* Cr (Im-3m): r²SCAN atomic volume 13 Å³/atom; vs experimental value: volume = 11.99 Å³/atom (diffraction)